First-principles data

HSE06 hybrid DFT run on SiGe4 (space group R-3m), -1% biaxial strain in the (11-20) plane finished: calculated direct gap E_g,dir = 0.961 eV [measured: Si0.2Ge0.8 (hexagonal (lonsdaleite, 2H) random alloy, P63/mmc): band gap = 0.57 eV (nanostructure, 4 K, photoluminescence)]
r2SCAN+D3(BJ) run on trigonal Sr2TeI2 (space group P-3m1, #164) finished: calculated direct gap E_g,dir = 3.628 eV
DD-r2SCANH run on orthorhombic scandium oxide (Sc2O3) (space group Pbca, #61) finished: calculated direct gap E_g,dir = 6.690 eV [measured: Sc2O3 (cubic, Ia-3): band gap = 6.0 eV]
HSE06 hybrid DFT run on orthorhombic Ag2GeS3 (space group Cmc2_1, #36), under biaxial strain of +0.8% in the (100) plane finished: calculated direct gap E_g,dir = 1.898 eV, strain energy E_s = 0.669 meV atom⁻¹, avg. in-plane stress (+ = tension) = 0.632 GPa [measured: unstrained Ag2GeS3 (Cmc21): smallest direct gap = 2.13 eV (powder, UV-vis diffuse reflectance)]
r2SCAN meta-GGA run on epsilon-In2S3, +0.75% strain applied along the [0001] axis finished: calculated direct gap E_g,dir = 1.192 eV [measured: unstrained In2S3 (β, I41/amd): smallest direct gap = 2.03 eV (300 K, optical)]
GW (G0W0 from r2SCAN) run on rhombohedral BeCd3S2Se2 (space group R3m, #160), cell parameters taken from BeZn3S2Se2 finished: calculated direct gap E_g,dir = 2.631 eV
HSEsol run on rhombohedral Sc2CI2 (space group R-3m, #166), initially C2/m finished: calculated direct gap E_g,dir = 1.859 eV
HSE06+D3(BJ) run on monoclinic C14H8Se2 (space group P2_1/c, #14) finished: calculated direct gap E_g,dir = 3.141 eV, polycrystalline shear modulus in the Voigt-Reuss-Hill approximation = 4.78 GPa, Hill-averaged Young's modulus = 12.46 GPa, polycrystalline Poisson's ratio ν (Hill average) = 0.303
PBE0 run on tetragonal Au2AlBSe4 (space group I-4, #82), cell parameters taken from Ag2AlBSe4 finished: calculated direct gap E_g,dir = 1.888 eV
HSE06 hybrid DFT run on trigonal barium strontium iron oxide (Ba3SrFe2O9) (space group P-3m1, #164) finished: calculated direct gap E_g,dir = 2.424 eV, max. atomic spin moment m_s = 2.710 μB
HSE06 hybrid DFT run on monoclinic Au2GeSe3 (space group Cc, #9) finished: calculated direct gap E_g,dir = 1.678 eV
B3PW91 run on tetragonal K2TeBrCl5 (space group I4mm, #107), +1.2% strain applied along the [100] axis finished: calculated direct gap E_g,dir = 3.746 eV
Hartree-Fock run on triclinic C9H5N (space group P-1, #2), +3% biaxial strain in (010), no Poisson relaxation (remark: doubtful: the k-mesh, or the interpolation on it, may be too coarse) finished: calculated direct gap E_g,dir = 9.546 eV
r2SCAN meta-GGA run on orthorhombic sodium platinum sulfide (Na2PtS2) (space group Immm, #71), +1.6% strain applied along the [010] axis finished: calculated direct gap E_g,dir = 1.759 eV
HSE06+D3 run on orthorhombic CS2 (space group Cmce, #64), +4.5% biaxial strain in (010), no Poisson relaxation finished: calculated direct gap E_g,dir = 4.471 eV, strain energy E_s = 1.694 meV atom⁻¹, avg. in-plane stress (+ = tension) = 0.265 GPa
DD-PBE0 run on C6N12O16 (space group P21/c), at 2 GPa finished: calculated direct gap E_g,dir = 5.535 eV